InGaSe<sub>2</sub> (P2/m) by GGA-PBE -> cell volume per atom 24.0 A^3/atom
TiVO4 (Pmc21) by GGA-PBEsol -> cell volume per atom 16.0 A^3/atom
Ga<sub>3</sub>AlAs<sub>3</sub>Sb (P3m1) by PET-OMAD-S (machine-learned potential) -> cell volume per atom 24.2 A^3/atom
SnSiO<sub>4</sub> (I4<sub>1</sub>/amd) by SevenNet-0 (machine-learned potential) -> cell volume per atom 11.1 A^3/atom
3C-SiC (F-43m) by MEAM (force field) -> cell volume per atom 10.4 A^3/atom; vs experiment: volume 10.35 Å³/atom (diffraction)
CaCd<sub>2</sub>P<sub>2</sub> (P-3m1) by GGA-PBE -> cell volume per atom 22.7 A^3/atom; vs experiment: volume 22.28 Å³/atom (diffraction)
TaTi<sub>3</sub>Si<sub>4</sub> (Pmmm) by PET-OMat-S (machine-learned potential) -> cell volume per atom 15.0 A^3/atom
Zn<sub>4</sub>Se<sub>3</sub>O (Amm2) by SevenNet-l3i5 (machine-learned potential) -> cell volume per atom 21.3 A^3/atom
WMoTe<sub>4</sub> (Pmn2<sub>1</sub>) by PBE+D3(BJ) -> cell volume per atom 24.3 A^3/atom
ZrGeSi4N8 (P1) by GGA-PBE -> cell volume per atom 10.9 A^3/atom
K<sub>2</sub>Y<sub>2</sub>SO<sub>3</sub> (Pm) by MACE-MPA-0 (machine-learned potential) -> cell volume per atom 19.3 A^3/atom
Cs<sub>2</sub>PtClF<sub>5</sub> (I4mm) by PET-MAD-S 1.6 (machine-learned potential) -> cell volume per atom 22.0 A^3/atom
Pd12In3Pb (Im-3m) by GGA-PBE -> cell volume per atom 16.9 A^3/atom
LiPd<sub>2</sub>Cu (Fm-3m) by PET-MAD-S 1.6 (machine-learned potential) -> cell volume per atom 13.1 A^3/atom
SiTe<sub>2</sub> (P-3m1) by DFT-LDA -> cell volume per atom 26.8 A^3/atom
HfZrPt<sub>2</sub>Se<sub>8</sub> (C2/m) by optB88-vdW -> cell volume per atom 24.0 A^3/atom